Simulation summary

HSE06 predicts that Co3B2O6 (Pnnm) (remark: not the ground state) has a calculated widest gap near the Fermi level of 3.831 eV, a calculated gap between filled and empty levels of 3.831 eV and a largest spin moment on one atom of 2.716 μB.
PET-OMat-S (machine-learned potential) predicts that germanium incorporated on the silicon sublattice (4-fold site) in Sr2MgPd4Si3 (P-4m2) (1 in every 12 substituted) has a substitution energy of -0.2 eV.
HSE12s predicts that a (010) slab of lithium zirconium oxide (Cmmm) (14.2 Å thick) has a calculated smallest direct gap of 6.130 eV. In experiments on bulk Li2ZrO3 (C2/c), the smallest direct gap is 5.5 eV (powder, UV-vis diffuse reflectance).
HSE06 predicts that neutral helium in an interstitial position in Sc5CuS8 (F-43m) (28-atom simulation cell) has a calculated widest gap near the Fermi level of 2.061 eV and a calculated gap between filled and empty levels of 2.061 eV.